DFT results

Compound & Symmetry & Case & experiment & Theory & Computed band gap [eV] \\
\hline
ZrSiO4 (zirconium orthosilicate) & Cmmm & - & ZrSiO4 (I41/amd): band gap 7.1 eV (estimate from synchrotron-excited luminescence spectra) & mBJ & 2.7 \\
InS (indium(II) sulfide) & C2/m & - & InS (orthorhombic, Pnnm): band gap 1.9 eV & PBE0 & 2.1 \\
Mg5ZnO6 & C2/m & uniaxial strain ε = -3.6% along [100] & - & HSE06@PBE & 5.6 \\
Ga2PAs & P-4m2 & +1% biaxial strain parallel to (100) & unstrained Ga2PAs (alloy, F-43m): band gap 2.0 eV (300 K) & HSE06@PBE & 1.8 \\